{"formula": "Mg2C3 (dimagnesium tricarbide)", "sg": "P21/c", "case": "Cl_C center (2-fold site), substitution level 1/18", "xc": "SCAN", "remark": "doubtful: it includes the strain energy of another functional's geometry", "ΔE_sub [eV]": 4.96}
{"formula": "Pt2NbS3Te3", "sg": "Cm", "xc": "rev-vdW-DF2", "enthalpy of formation [eV atom⁻¹]": -0.41}
{"formula": "Nb3Ca2SrO9", "sg": "P-3m1", "xc": "r2SCAN", "enthalpy of formation [eV atom⁻¹]": -3.06}
{"formula": "W3ReS4Se4", "sg": "Pmm2", "case": "P substituting for Se (site 2 of 2), 1 in 8", "xc": "r2SCAN+D3(BJ)", "near-Fermi-level density of states (DOS, window half-width ≈ 0.4 eV) [states/eV per atom]": 0.285, "spin polarisation of the electronic states near the Fermi level [%]": 3.98, "total magnetic moment per cell [Bohr magnetons]": 0.536, "maximum local spin moment [Bohr magnetons]": 0.269}
{"formula": "L12 AuCu3", "sg": "Pm-3m", "case": "Pb substituting for Au, 1 in 8", "xc": "r2SCAN+rVV10", "remark": "doubtful: it includes the strain energy of another functional's geometry", "ΔE_sub [eV]": 1.29}
{"formula": "MgZrF6 (magnesium fluorozirconate)", "sg": "Fm-3m", "xc": "HSE06", "calculated width of the largest electronic gap close to EF [eV]": 9.223, "calculated highest occupied to lowest unoccupied eigenvalue gap [eV]": 9.223}
{"formula": "Pb4S2SeTe", "sg": "Pm", "case": "neutral Vac_S center (site 1 of 2), 32-atom supercell", "xc": "HSE06", "calculated width of the largest electronic gap close to EF [eV]": 0.440, "calculated highest occupied to lowest unoccupied eigenvalue gap [eV]": 0.440}
{"formula": "Y3Fe8Ni", "sg": "R-3m", "xc": "HSE06", "near-Fermi-level density of states (DOS, window half-width ≈ 0.4 eV) [states/eV per atom]": 0.430, "spin polarisation of the electronic states near the Fermi level [%]": -33.54, "maximum local spin moment [Bohr magnetons]": 2.903}
{"formula": "MnTiSrBaSe6", "sg": "P3m1", "xc": "PBEsol", "V/N [Å³ per atom]": 23.8}
{"formula": "NaGaO2", "sg": "I-42d", "xc": "LDA", "calculated width of the largest electronic gap close to EF [eV]": 2.748, "calculated highest occupied to lowest unoccupied eigenvalue gap [eV]": 2.748}
{"formula": "Hf4CuZn3", "sg": "P4/mmm", "case": "neutral Cu-on-Hf antisite (14-fold site), 32-atom cell", "xc": "PBEsol", "near-Fermi-level density of states (DOS, window half-width ≈ 0.4 eV) [states/eV per atom]": 0.705}
{"formula": "BaS3 (barium trisulfide)", "sg": "P21212", "case": "La_Ba center (10-fold site), substitution level 1/8", "xc": "HSE06", "remark": "doubtful", "calculated width of the largest electronic gap close to EF [eV]": 1.258, "total magnetic moment per cell [Bohr magnetons]": 1, "measured": "BaS3 (P-421m): band gap = 2.51 eV (nanostructure, diffuse reflectance)"}
{"formula": "Sc2NS", "sg": "P63/mmc", "case": "neutral N_S center, supercell size: 32 atoms, reference: pure elements", "xc": "r2SCAN", "ΔEf [eV]": 1.60}
{"formula": "Ca3WO6", "sg": "R-3", "case": "Ta substituting for W (site 1 of 2), 1 in 4", "xc": "vdW-DF-cx", "calculated width of the largest electronic gap close to EF [eV]": 3.476, "calculated highest occupied to lowest unoccupied eigenvalue gap [eV]": 0.000, "measured": "undoped Ca3WO6 (P21/c): band gap = 3.6 eV (powder, diffuse reflectance)"}
{"formula": "thortveitite-type In2Ge2O7", "sg": "C2/m", "case": "Te substituting for Ge, 1 in 6", "xc": "DD-PBE0", "calculated width of the largest electronic gap close to EF [eV]": 3.549, "calculated highest occupied to lowest unoccupied eigenvalue gap [eV]": 3.549, "measured": "undoped In2Ge2O7 (C2/m): band gap = 4.43 eV"}
{"formula": "Pb5CdS6", "sg": "C2/m", "case": "In substituting for Pb (site 3 of 3), 1 in 15", "xc": "PBEsol", "remark": "doubtful", "ΔE_sub [eV]": 0.39}